Computed values

## CaAsS3 in R-3, no. 148
SG4 results
remark: doubtful: it includes the strain energy of another functional's geometry
enthalpy of formation: -0.8 eV/atom

## Ga4V2Ag in I4/mmm, no. 139
PET-OMAD-S (machine-learned potential) results
enthalpy of formation: -0.1 eV/atom

## Ni3Ag2CuO6 in C2/m, no. 12
PBEsol results
mean bond length at the Cu site for 4-fold coordination: 2.214 Å
mean bond length at the Ag site for 4-fold coordination: 2.321 Å

## HgPdF6 in R-3, no. 148
PBEsol+U results
volume: 14 A^3/atom

## CdB2SiO6 in R-3, no. 148
revPBE0 results
lowest zone-center optical phonon frequency (negative if imaginary): 140.7 cm⁻¹

## zinc aluminate spinel in Fd-3m, no. 227, uniaxial strain ∥ [111]: -1.5%
r2SCAN+D3(BJ) results
remark: without LO-TO splitting
highest-frequency Γ mode without LO–TO splitting: 798 cm⁻¹
lab value: unstrained ZnAl2O4 (Fd-3m): highest zone-centre phonon = 758 cm⁻¹ (single crystal, Raman)

## ordered Sc3Si0.5Ge0.5C in Fm-3m, no. 225, (001)-plane biaxial strain: +0.8%
SevenNet-0 (machine-learned potential) results
remark: without LO-TO splitting
highest-frequency Γ mode without LO–TO splitting: 591 cm⁻¹

## PdCuP in F-43m, no. 216
vdW-DF-cx results
average DOS within approximately ±0.2 eV of the Fermi level: 0.493 states/eV per atom
⟨vF⟩: 7.814 10⁵ m/s

## ordered K2Se0.5Te0.5 in R-3m, no. 166
HLE16 results
average electronic part of the relative permittivity: 2.694
zero-frequency electronic refractive index (directional average): 1.641

## AgZrHf in P4/nmm, no. 129
HSE06 results
calculated energy band gap: 0.0 eV

## RhTiHf2 in P4/mmm, no. 123
PBEsol results
lowest zone-center optical phonon frequency (negative if imaginary): 86.61 cm⁻¹

## Pb3SnF4Br4 in Cm, no. 8, uniaxial strain ∥ [010]: -1.6%
MS0 results
calculated smallest direct gap: 2.704 eV